compound, symmetry, case, measured, functional, remark, V/N [A^3/atom]
2H-SiC, P63mc, -, volume 10.34 Å³/atom (diffraction), DFT-LDA, -, 10.1
trigonal TiSn2O6, "P-31m, no. 162", "P-31m site ordering, fraction of unlike pairs = 33%", -, MACE-MPA-0 (machine-learned potential), -, 11.7
InGaB2As4, P1, -0.75% biaxial strain in the (001) plane, -, r2SCAN meta-GGA, -, 19.0
CuO, Cmce, +0.5% uniaxial strain along [100], unstrained CuO (C2/c): volume 10.13 Å³/atom (diffraction), MACE-MPA-0 (machine-learned potential), doubtful: it relaxed to a cell whose proportions differ from the given one's by over 8%, 11.2
hexagonal Mn2Ge, "P63/mmc, no. 194", AFM stacking of FM (11-20) layers, -, BEEF-vdW, -, 13.2
orthorhombic LiScTe2, "Pmma, no. 51", -, -, PET-MAD-S 1.6 (machine-learned potential), -, 26.3
TiRu5Al4, P4/mmm, at 5 GPa, -, GGA-PBEsol, -, 13.1
trigonal TiMoCo8Al2, "P3m1, no. 156", -, -, SevenNet-l3i5 (machine-learned potential), -, 12.1
trigonal PtSbSe, "P3m1, no. 156", -, -, GGA-PBEsol, -, 21.3
monoclinic SrMg5Pb2O, "Cm, no. 8", -, -, r2SCAN meta-GGA, -, 22.4
Ba2ZnHgO4, P2/m, -, -, GGA-PBEsol, -, 22.6
LaSb, P4/mmm, -, LaSb (Fm-3m): volume 34.35 Å³/atom (diffraction), SCAN, -, 30.0
orthorhombic ZrTiTa2N4, "Pmm2, no. 25", -1% isotropic strain within the (001) plane, -, r2SCAN meta-GGA, -, 10.6
TiRuSi, Pnma, -, TiRuSi (Ima2): volume 14.16 Å³/atom (diffraction), r2SCAN meta-GGA, -, 14.4
cubic Fe2MnPd, "Fm-3m, no. 225", -, -, rVV10, -, 13.3
monoclinic Ge3Si3C2, "Pm, no. 6", +1.5% isotropic strain within the (001) plane, -, GFN1-xTB (tight binding), -, 18.2